Calculated properties

Compound, Space group, System, Functional, Remark, Result, measured
monoclinic ZrHf₃O₈, P2/m, "neutral interstitial Li, 24-atom cell, μ_i = μ_i(pure element)", PET-OMat-S (machine-learned potential), -, E_form -0.45 eV, -
Pb3Se2Te, C2/m, "Ga substituting for Pb (site 2 of 2), 1 in 15", AM05, doubtful: it includes the strain energy of another functional's geometry, energy of substitution 0.52 eV, -
fcc silver(001) surface, -, 6.2 Å thick film, DFT-LDA, -, work function 4.73 eV, "work function = 4.64 eV (fcc, single crystal, (001) face)"
triclinic SnCdSiGeO₇, P1, -, r²SCAN, doubtful, direction-averaged hole mass m_h (harmonic mean) 2.247 m_e, -
orthorhombic W₂TaSi₆, Fmmm, "neutral W vacancy defect, 27-site supercell", GGA-PBE, "doubtful: the average over energy may be far from the value at the Fermi level itself, and can even change the other way", mean density of states in a window of roughly ±0.4 eV centred on E_F 0.282 states/eV per atom, -
tetragonal HgCdTe₂, P4̄m2, -, Stillinger-Weber (force field), -, highest Γ-point phonon frequency of the simulation cell 193.6 1/cm; ΔE_mix vs. F4̄3m CdTe and F4̄3m HgTe 0.02 meV/atom, -
epsilon-iron(0001) surface, -, 5.8 Å thick film, GGA-PBEsol, doubtful, γ_surf 3.29 J m-2, Fe (phase not stated): mean surface energy = 2.1 J/m² (generally measured just below melting point)
orthorhombic Sn₂S₃Se, Imm2, "substitutional Al impurity at the Sn site (next to 4 S and 2 Se), site fraction 1/8", GGA-PBEsol, -, a-axis lattice constant 7.171 Å; unit-cell edge length b 7.483 Å; cell length c 10.42 Å; average bond length at the dopant site (6 nearest neighbors) 2.501 Å; volume change per atom -2.814 %, -
orthorhombic nickel germanide, Pnma, -, MACE-MPA-0 (machine-learned potential), -, V/N 13.7 Å3/atom, volume = 13.40 Å³/atom (diffraction)
zinc blende aluminum phosphide, -, -, r²SCAN, -, polycrystalline P-wave velocity 8.271 km s⁻¹; transverse wave speed c_T in a polycrystalline solid 4.711 km s⁻¹; θ_D from the mean sound velocity 569.8 K, Debye temperature = 687 K (300 K)
Ti2ZnSn, Pmmm, "(110) surface, 7.1 Å film", r²SCAN, -, γ_surf 1.34 J m-2, -
tetragonal NiCoHfSi₂, I4̄m2, "neutral Si on the Co site, 25-atom cell, μ_i = μ_i(pure element)", r²SCAN, doubtful: it includes the strain energy of another functional's geometry, E_form 1.75 eV, -
Bi₂Sb₂SeS₅, -, two-dimensional crystal, r2SCAN+D3(BJ), doubtful, ionization potential 6.24 eV, -
alpha-cristobalite silica(001) surface, -, 7.0 Å thick film, GGA-PBE, -, electron affinity 3.80 eV, SiO2 (amorphous): electron affinity = 0.9 eV (298 K)
tetragonal Bi₂Se, I4₁/amd, "substitutional P impurity at the Se site, site fraction 1/8", GGA-PBEsol, -, a-axis lattice constant 8.154 Å; cell length c 5.595 Å; average bond length at the dopant site (4 nearest neighbors) 2.732 Å; volume change per atom -0.860 %, -
rhombohedral GaAlLa₂O₆, R3̄, -, GGA-PBE, -, bulk modulus B 171 GPa, -